InCo3BiS2 in R-3m / DFT (PBE) (remark: doubtful: it includes the strain energy of another functional's geometry) / formation energy: -0.22 eV/atom
ordered Hg0.25Cd0.75S0.5Se0.5 in No. 156, -1% biaxial strain in the (0001) plane / DFT (PBEsol) / energy relative to the unstrained cell: 1.744 meV/atom / mean in-plane stress, positive in tension: -0.919 GPa
WMoN2 in Cc, -3% biaxial strain in the (001) plane / DFT (PBEsol) / computed band gap: 0.00 eV
NaScHf2O6 in No. 25, at 3 GPa / DFT (PBEsol) / change in volume: -2.043 %
Sc3GaP4 in No. 8 / DFT (PBEsol) (remark: without LO-TO splitting) / highest zone-center phonon: 344 cm-1
Pb2CeWS6 in No. 123 / DFT (PBE) (remark: doubtful: it includes the strain energy of another functional's geometry) / formation energy: -0.48 eV/atom
Lu2Ni3Si5 in No. 72, +1% uniaxial strain along [010] / DFT (PBE) / longest distance from Si to its first shell of neighbours: 2.564 Å / mean transverse strain: -0.330 %
Ti4MoN5 in C2/m, -3% biaxial strain in the (001) plane / DFT (PBEsol) / computed band gap: 0.00 eV
GeSi2 in P-3m1, -2.4% biaxial strain in the (0001) plane / GFN1-xTB (tight binding) / volume: 21.9 Å³/atom
ordered In0.25Ga0.5Al0.25P in No. 38, -2% biaxial strain in the (100) plane / HSE06@PBE / computed smallest direct gap: 1.905 eV
ilmenite-type manganese metagermanate / r2SCAN meta-GGA / formation energy: -1.94 eV/atom
Al2PAs in Pmn21, +1.6% biaxial strain in the (001) plane, other dimensions held / PBE+D3(BJ) / computed band gap: 1.60 eV
Li2SbNbO6 in No. 148, +1.5% uniaxial strain along [0001], other dimensions held / MACE-MPA-0 (machine-learned potential) / lowest optical phonon at the zone centre (negative if imaginary): 144.7 cm⁻¹
ordered WS1.25Se0.75 in No. 6, Pm order with 35% unlike pairs / PBE+D3(BJ) / volume: 18.3 Å³/atom
MgCd2Zn3Se6 in No. 157, +1.2% uniaxial strain along [1-100] / DFT (PBEsol) / hole mass (harmonic mean over directions): 0.282 m_e
Mg2Cu3O5 in No. 160 / SevenNet-0 (machine-learned potential) / bulk modulus: 115 GPa
ordered Ge0.5Si0.5O2 in No. 65, +3% uniaxial strain along [010], other dimensions held / r2SCAN meta-GGA / computed smallest direct gap: 3.423 eV
W3Al in Immm, +3.6% uniaxial strain along [001] / DFT (PBE) / density of states within about 0.2 eV of the Fermi level: 0.681 states/eV per atom / mean Fermi velocity: 3.877 10⁵ m/s / energy relative to the unstrained cell: 15.77 meV/atom / uniaxial stress, positive in tension: 8.890 GPa
4H-silicon carbide, -1% uniaxial strain along [11-20] / LAK / volume: 10.3 Å³/atom [measured: unstrained SiC (R3m): volume = 10.35 Å³/atom (diffraction)]
tin monoxide (SnO), ultrathin sheet, +1.5% uniaxial strain along a shortest lattice vector / DFT (PBEsol) / electron affinity: 2.56 eV
barium iron niobate (Ba2FeNbO6) in No. 123, spins alternating (001) planes / r2SCAN meta-GGA (remark: doubtful: it includes the strain energy of another functional's geometry) / energy relative to the ferromagnetic start: 2.48 meV per Fe atom
TiVMo2N4 in No. 187, +0.75% shear strain between [11-20] and [0001] / DFT (PBEsol) / mean distance to the nearest neighbour: 2.105 Å / shortest distance from Ti to its first shell of neighbours: 2.144 Å / longest distance from Ti to its first shell of neighbours: 2.161 Å
NiPdGeSi in No. 6, on the lattice of PtPdGeSi / r2SCAN meta-GGA / density of states within about 0.2 eV of the Fermi level: 0.302 states/eV per atom
MgZnSe2 in R-3m, -2% uniaxial strain along [0001] / DFT (PBEsol) (remark: doubtful: the gap is so narrow that the bands may be inverted) / electron effective mass: 0.21 m_e
ordered Ga0.75Al0.25As0.5Sb0.5 in No. 160, +0.75% biaxial strain in the (0001) plane / DFT (PBE) / energy relative to the unstrained cell: 0.976 meV/atom / mean in-plane stress, positive in tension: 0.840 GPa
Co2AgCu in No. 187, on the lattice of Co2AgAl / DFT (PBE) (remark: doubtful) / density of states within about 0.2 eV of the Fermi level: 1.081 states/eV per atom
AuCuCl2 in No. 123 / DFT (PBE) (remark: doubtful) / volume: 26.1 Å³/atom
Na3Ca2Cl7 in No. 139 / DFT-LDA (remark: doubtful: it includes the strain energy of another functional's geometry) / formation energy: -2.22 eV/atom
PdSeS in No. 29, +1.12% shear strain between [010] and [001] / DFT (PBEsol) / energy relative to the unstrained cell: 0.046 meV/atom / shear stress: 0.067 GPa
WVSiN in No. 25 / DFT (PBE) (remark: doubtful) / volume: 12.3 Å³/atom
pyrochlore neodymium iridate / DFT (PBE) / volume: 12.8 Å³/atom
Ge2N2O in No. 36, -1.5% uniaxial strain along [001], other dimensions held / DFT (PBEsol) / computed smallest direct gap: 2.911 eV